First-principles data

We ran r²SCAN on TaVO5 (I4mm) (lattice fixed to that of TaNbO5) and found that its calculated energy gap is 0.3 eV.
We ran LDA on Co2ZrSi2 (I4/mmm) and found that its near-Fermi-level density of states (DOS, window half-width ≈ 0.2 eV) is 0.507 states/eV per atom.
We ran PET-OMat-S (machine-learned potential) on Hf3NbC4 (Pm-3m) and found that its formation energy is -0.9 eV atom⁻¹.
When rock-salt YN (Fm-3m) (-4.5% uniaxial strain along [110], other dimensions held) is calculated with MACE-MPA-0 (machine-learned potential), the ΔE vs. the undeformed cell is 33.24 meV per atom and the uniaxial tensile stress (negative in compression) is -16.83 GPa.
When CuPt-ordered In2PAs (under uniaxial strain of +1% in the [0001] direction) is calculated with PBE+SOC, the ΔE vs. the undeformed cell is 0.764 meV per atom and the uniaxial tensile stress (negative in compression) is 0.909 GPa.
When TaVN2 (P4/mmm) is calculated with WC (remark: doubtful), the near-Fermi-level density of states (DOS, window half-width ≈ 0.2 eV) is 0.710 states/eV per atom.
When YZn3PAs2 (P-6m2) is calculated with LDA (remark: without LO-TO splitting), the top zone-centre optical mode is 393 cm⁻¹.
When sinoite (disilicon dinitride oxide) (biaxially strained by -1.2% in the (010) plane) is calculated with GGA-PBE, the atomic volume is 12 Å³/atom. As measured, unstrained Si2N2O (Cmc21) has a volume of 11.70 Å³/atom (diffraction).
When IrCo3GeSi3 (R3) (at 10 GPa) is calculated with SevenNet-l3i5 (machine-learned potential), the lowest optical phonon frequency at Γ (imaginary shown as negative) is 119.0 cm⁻¹.
We ran HSE03 on aluminium niobate (AlNbO4) (P-4m2) and found that its calculated energy gap is 3.4 eV.
When Fe2Zn4GeSi (P-3m1) is calculated with GGA-PBE, the a-axis lattice constant is 4.050 Å and the c lattice constant is 16.55 Å.
We ran GGA-PBE on CdGeNSb (P3m1) (remark: without LO-TO splitting) and found that its top zone-centre optical mode is 615 cm⁻¹.
We ran PBE+D3(BJ) on TiHfS3Se (P3m1) (remark: doubtful) and found that its near-Fermi-level density of states (DOS, window half-width ≈ 0.2 eV) is 0.090 states/eV per atom.
We ran MACE-MPA-0 (machine-learned potential) on Ga2Al2N2AsP (P2) (remark: doubtful: it relaxed to a cell whose proportions differ from the given one's by over 8%) and found that its atomic volume is 16 Å³/atom.
When cubic strontium fluoride (Fm-3m) is calculated with r²SCAN, the calculated energy gap is 7.6 eV.
We ran PET-MAD-S 1.6 (machine-learned potential) on Ge7C (P3m1) and found that its G_H is 47.50 GPa, its aggregate Young's modulus Y (VRH) is 118.1 GPa, its stiffness matrix element C11 is 141.2 GPa, its stiffness matrix element C12 is 46.96 GPa, its stiffness matrix element C13 is 33.07 GPa and its stiffness matrix element C33 is 183.5 GPa.
When TiZr2TaSe8 (C2/m) (biaxially strained by +0.75% in the (100) plane) is calculated with GFN1-xTB (tight binding) (remark: doubtful: it relaxed to a cell whose proportions differ from the given one's by over 8%), the atomic volume is 22 Å³/atom.
We ran PBE0@PBE on PbSi5N8 (R-3m) and found that its calculated min. direct gap is 2.841 eV.
We ran optB86b-vdW on SnGe7Se8 (Cm) and found that its calculated min. direct gap is 0.817 eV.
When PtPd2NiSi2 (P3m1) is calculated with PET-OMat-S (machine-learned potential) (remark: without LO-TO splitting), the top zone-centre optical mode is 343 cm⁻¹.
We ran LDA on GaPO4 (C2221) (+1.6% uniaxial strain along [010], other dimensions held) and found that its conduction-band effective mass is 0.55 m₀.
We ran GGA-PBE on Hf3TiB4 (Cmmm) (at p = 3 GPa) and found that its near-Fermi-level density of states (DOS, window half-width ≈ 0.2 eV) is 0.521 states/eV per atom.
We ran GGA-PBEsol on CuGaW2O8 (C2/c) and found that its calculated min. direct gap is 0.859 eV.
We ran GGA-PBE on V3Hf2Ta3C8 (Pm) (+1% biaxial strain in the (100) plane) and found that its near-Fermi-level density of states (DOS, window half-width ≈ 0.4 eV) is 0.466 states/eV per atom, its ΔE vs. the undeformed cell is 3.992 meV per atom and its average in-plane stress (tensile positive) is 5.982 GPa.
When Mo2S3Se (P2_1/m) (under uniaxial strain of +0.5% in the [010] direction) is calculated with LDA, the calculated min. direct gap is 1.268 eV.
When gallium(III) arsenide (GaAs) (uniaxial strain ∥ [110]: +1.6%, transverse dimensions constant) is calculated with r2SCAN0, the calculated energy gap is 1.7 eV. When unstrained GaAs (F-43m) is measured, the band gap is 1.5 eV (0 K).
When BaZrO2Cl2 (P4mm) is calculated with HSE06@PBE, the calculated energy gap is 3.8 eV.
We ran EAM (force field) on Pd3AuCu4 (Pmm2) (under uniaxial strain of -1% in the [001] direction) and found that its atomic volume is 14 Å³/atom.
We ran MACE-MPA-0 (machine-learned potential) on HfZr3N4 (Pm-3m) and found that its formation energy is -1.8 eV atom⁻¹.
We ran HSE on LaLuAl2O6 (R32) and found that its calculated min. direct gap is 6.733 eV.
When ZrTiTa4Si12 (P2) (lattice fixed to that of ZrTiV4Si12) is calculated with r²SCAN, the near-Fermi-level density of states (DOS, window half-width ≈ 0.4 eV) is 0.218 states/eV per atom.
We ran GGA-PBEsol on In5GaP6 (P-4m2) and found that its formation energy is -0.2 eV atom⁻¹.